Calculated properties

Within RPBE+D3, defect chalcopyrite CdAl₂Te₄ (-1.5% (001) biaxial strain) is found to have a hole effective mass (harmonic mean over directions) of 0.289 m_0. Within PBEsol+U, rhombohedral BaSrTi₂O₆ (BST 50/50) (R3m) (+2% (0001) biaxial strain) is found to have a hole effective mass (harmonic mean over directions) of 1.244 m_0. Within PBE, monoclinic SnGe₄Si₇ (Cm) (+2.25% [010] uniaxial strain, lateral dimensions fixed) (remark: doubtful: the gap is so narrow that the bands may be inverted) is found to have a hole effective mass (harmonic mean over directions) of 0.134 m_0. Within MS2, an isolated sheet of GeSSe is found to have a hole effective mass (harmonic mean over directions) of 0.509 m_0. monoclinic PbGe₂SiO₈ (P2) (same cell size and shape as SnGe₂SiO₈) was studied in SCAN (remark: doubtful), where its hole effective mass (harmonic mean over directions) equals 2.499 m_0. orthorhombic Sc₃TaO₇ (C222₁) (+1.6% biaxial strain in (010), no Poisson relaxation) was studied in PBE, where its hole effective mass (harmonic mean over directions) equals 1.574 m_0. Ca2MgZn3O6 (R3) (-3% biaxial strain in the (0001) plane, other dimensions held) was studied in PBE+D3(BJ), where its hole effective mass (harmonic mean over directions) equals 1.934 m_0. monoclinic SnSiO₄ (P2) (-4.5% uniaxial deformation along [010]) was studied in PBE (remark: doubtful), where its hole effective mass (harmonic mean over directions) equals 6.497 m_0. Within PBE, rhombohedral CuCrO₂ (copper(I) chromite) (R3̄m) (remark: not the ground state) is found to have a hole effective mass (harmonic mean over directions) of 2.713 m_0 and a largest atomic spin magnetic moment of 2.844 Bohr magnetons. Experimentally, it has an ordered moment of 2.8 μB (single crystal, for Cr, 5 K, neutron diffraction). ScTaO4 (P21/c) (-3.6% biaxial strain in the (001) plane) was studied in PBE (remark: doubtful), where its hole effective mass (harmonic mean over directions) equals 2.381 m_0. ZnO (P42/mnm) (+1% biaxial strain in the (001) plane) was studied in vdW-DF-cx, where its hole effective mass (harmonic mean over directions) equals 0.444 m_0, its strain energy equals 0.988 meV/atom and its avg. in-plane stress (+ = tension) equals 1.260 GPa. Measurements on unstrained ZnO (P63mc) find a hole mass of 0.59 m_e (overall value). rhombohedral Sc₂Ni₂SnTe (R3m) was studied in PBE (remark: doubtful: the gap is so narrow that the bands may be inverted), where its hole effective mass (harmonic mean over directions) equals 0.423 m_0. TlAsF6 (R-3) (on the lattice of KAsF6) was studied in LDA, where its hole effective mass (harmonic mean over directions) equals 3.735 m_0. rhombohedral Ag₂TaNbO₆ (R3) was studied in mBJ (remark: doubtful), where its hole effective mass (harmonic mean over directions) equals 2.237 m_0. rock salt rubidium fluoride (Fm3̄m) (-3% (110) biaxial strain) was studied in RPBE+D3 (remark: doubtful), where its hole effective mass (harmonic mean over directions) equals 3.323 m_0. Within r2SCAN, trigonal Zn₃S₂Se (P3m1) (+4.5% biaxial strain in (0001), no Poisson relaxation) is found to have a hole effective mass (harmonic mean over directions) of 0.432 m_0, a strain energy of 40.39 meV/atom and an avg. in-plane stress (+ = tension) of 6.477 GPa.